Computed values

According to hybrid DFT (HSE06), ordered ZnS0.5Te0.5 [P3m1, trigonal] ((11-20) biaxial strain, ε = +1.2%) has a unit cell dimension a of 4.123 Å, a cell parameter along the c axis of 20.35 Å, a mass density of 4.880 g cm⁻³, a ⟨dNN⟩ of 2.453 Å, a shortest S–neighbor distance in the first coordination shell of 2.352 Å and a distance from S to its farthest first-shell neighbor of 2.485 Å. At the GFN1-xTB (tight binding) level, PtS [P42/mmc] (-4.5% biaxial strain in the (100) plane) shows a volume of 18.3 Å^3/atom. In the lab, unstrained PtS (P42/mmc) shows a volume of 18.36 Å³/atom (diffraction).